Simulation summary

Crystal	Symmetry	Functional	Average volume per atom [Å^3/atom]	experiment
Rb2Ba2NpO6	C2/m, no. 12	r2SCAN+U	22.1	-
Mg3Ag4In	P4/mmm, no. 123	r²SCAN	18.4	-
delta1-LiZnPO4	-	r²SCAN	11.8	LiZnPO4 (Cc): volume = 12.02 Å³/atom (diffraction)
Ti6IrGa	Pm-3, no. 200	r²SCAN	16.0	-
Zr6PdSn2	P-62m	r²SCAN	22.1	-
Li2NpF8	I4/mmm, no. 139	r²SCAN	12.2	-
YBiO3	C2/c, no. 15	r²SCAN	16.4	-
Ca3AgZn3	C2/m, no. 12	r²SCAN	24.4	-
Ti5InGa4	P4/mmm	r²SCAN	16.1	-
Ba2NiIrGa6	R-3m	r²SCAN	21.5	-
CuGaO2	I-42d, no. 122	r²SCAN	11.7	CuGaO2 (R-3m): volume = 11.32 Å³/atom (diffraction)
ScRuGa3	Pm-3m	r²SCAN	16.0	-